Crystal  Symmetry  System  Method  V/N [A^3/atom]  measured
rhombohedral Al2 Ti3  R-3m, no. 166  -  EAM (force field)  17.9  -
monoclinic Ag1 Au3 Fr4 S4  C2/m, no. 12  -  PBEsol  34.3  -
hexagonal Ag2 Mg3 Sr1  P6/mmm, no. 191  -  rev-vdW-DF2  23.9  -
rhombohedral As4 Ga2 In3 Sb1  R3m, no. 160  +2% biaxial strain parallel to (0001)  r²SCAN+D3(BJ)-ATM  27.9  -
rhombohedral Ba2 Co1 Ga1  R3m, no. 160  uniaxial strain ε = +0.5% along [11-20]  r2SCAN  35.6  -
Mg4InGaBi2N8  Pm  -  PBEsol  14.1  -
Ba2CuN2  I4/mmm  -  PET-MAD-S 1.6 (machine-learned potential)  21.5  -
SrHg2Ge2  I4/mmm  -  PBEsol  24.1  -
RbTlPdF3Br  Pm  -1% biaxial strain in the (001) plane  PBEsol  21.9  -
tetragonal Cu1 Ir2 Sc3  P4/mmm, no. 123  -  PET-OMAD-S (machine-learned potential)  16.4  -
hexagonal C2 P1 S1 Ta4  P-6m2, no. 187  -  SevenNet-l3i5 (machine-learned potential)  13.8  -
tetragonal As2 Cl1 Lu1 O4  P4/mmm, no. 123  -  HSE06  13.6  -
monoclinic Nb8 Ni3 Ru1  C2/m, no. 12  -1% biaxial strain parallel to (001)  PET-OMAD-S (machine-learned potential)  15.3  -
rhombohedral Al1 N2 Sc1  R-3m, no. 166  uniaxial strain ε = -1.6% along [11-20]  SCAN+rVV10  9.7  -
BSi2Sb  I-42d  -  r2SCAN  18.5  -
HfZrTa2Si2  Fmm2  -  HSE06  17.2  -
D022 TaPd3  I4/mmm  -  PBEsol  14.9  volume 15.01 Å³/atom (diffraction)
tetragonal Ag1 Al1 Mg2 Se4  I-42m, no. 121  +0.8% biaxial strain parallel to (001)  BEEF-vdW  26.6  -
tetragonal Al2 Co3 Zn1  P4/mmm, no. 123  -  HSE12  11.2  -
orthorhombic As1 P2 Ta3  Fdd2, no. 43  -  GAM  15.4  -
orthorhombic Ba4 Cl5 Sb1  Immm, no. 71  -  PBEsol  36.5  -
tetragonal Au1 C2 Cs1  P4/mmm, no. 123  -  PET-OMat-S (machine-learned potential)  31.7  -
Li4CuNBrCl  Imm2  -1% biaxial strain in the (010) plane  PET-OMat-S+D3(BJ) (machine-learned potential)  15.3  -
orthorhombic Ag2 Li1 Pd3 Sc6  Immm, no. 71  -  HISS  18.9  -
Lu2B3C  Imm2  -  HSE06  10.5  -
tetragonal In1 Mg8  I4/mmm, no. 139  -  r2SCAN  22.4  -
Ra2ZnWO6  Fm-3m  -  PBEsol  13.8  -
monoclinic Ag5 Ba2 La1 S1 Se5  Cm, no. 8  +1% biaxial strain parallel to (010)  r2SCAN  26.5  -
rhombohedral Hg2 S2 Te3 Zn3  R3m, no. 160  -0.5% biaxial strain parallel to (10-10)  PET-OMat-S (machine-learned potential)  28.3  -
SnFCl  P4/nmm  -  PET-OMat-S (machine-learned potential)  20.3  SnFCl (Pnma): volume 22.59 Å³/atom (diffraction)
cubic Ag3 K1 Se4 Ti1  P-43m, no. 215  -  r2SCAN  29.1  -
orthorhombic Ag3 Au1 Ca4 Sb4  Imm2, no. 44  -  r²SCAN+SOC  25.7  -